[PBEsol] rock-salt ZnO (space group Fm-3m), +5.4% shear strain between [110] and [001] (remark: without LO-TO splitting): highest zone-center phonon = 244 cm-1 [expt.: unstrained ZnO (P63mc): highest zone-centre phonon = 551.7 cm⁻¹ (single crystal, 10 K, inelastic neutron scattering)]
[mBEEF] dicobalt nitride (Co2N) (space group Pnnm), +2.4% (001) biaxial strain: volume = 9 Å³/atom [expt.: unstrained Co2N (Pnnm): volume = 9.52 Å³/atom (diffraction)]
[LDA] TiSnTaS6 (space group P3m1): formation energy = -1.0 eV/atom
[PET-OMAD-S (machine-learned potential)] InGa2B2Sb5 (space group R3m) (remark: without LO-TO splitting): highest zone-center phonon = 536 cm-1
[PBEsol] Zn3In3As2PTe3 (space group Cm): volume = 28 Å³/atom
[PBEsol] CaTl2I4 (space group C2/m) (remark: doubtful: the cell's symmetry or starting geometry may have kept it from a lower structure): static dielectric constant = 12
[PBEsol] Ba3S2Se (space group P-3m1): elastic Debye temperature = 238.2 K
[PBEsol] Lu3Zr2N4 (space group P-3m1) (remark: without LO-TO splitting): highest zone-center phonon = 561 cm-1
[PBEsol] Mo2AlSb3 (space group P-4m2): density of states within about 0.2 eV of the Fermi level = 0.744 states/eV per atom, spin polarisation near the Fermi level = 30.79 %, largest spin moment on one atom = 0.397 μB, Drude plasma energy (mean over directions) = 2.565 eV, Drude plasma energy (in the basal plane) = 2.670 eV, Drude plasma energy (along c) = 2.342 eV
[LDA] ZrV3C4 (space group Pm-3m): density of states within about 0.2 eV of the Fermi level = 0.533 states/eV per atom
[r2SCAN] Ba2Zn3Si (space group P-6m2): density of states within about 0.2 eV of the Fermi level = 0.492 states/eV per atom, Drude plasma energy (mean over directions) = 3.649 eV, Drude plasma energy (in the basal plane) = 4.293 eV, Drude plasma energy (along c) = 1.756 eV, resistivity times mean free path, ρλ (mean over directions) = 22.63 10⁻¹⁶ Ω m², resistivity times mean free path, ρλ (in the basal plane) = 17.28 10⁻¹⁶ Ω m²
[r2SCAN] antiperovskite La3AlC (remark: without LO-TO splitting): highest zone-center phonon = 137 cm-1
[HISS] NbMo2C2N (space group Amm2) (remark: without LO-TO splitting): highest zone-center phonon = 672 cm-1
[PBEsol] CaSnC4N4S4 (space group C2): volume = 17 Å³/atom
[r2SCAN] CaInAlSe4 (space group I-4) (remark: doubtful): hole mass (harmonic mean over directions) = 1.297 m_e
[PBEsol] HfMoN (space group P4/nmm): elastic constant C33 = 487.9 GPa, elastic constant C44 = 123.1 GPa, Drude plasma energy (mean over directions) = 5.099 eV, Drude plasma energy (in the basal plane) = 5.230 eV, Drude plasma energy (along c) = 4.826 eV, resistivity times mean free path, ρλ (mean over directions) = 11.84 10⁻¹⁶ Ω m²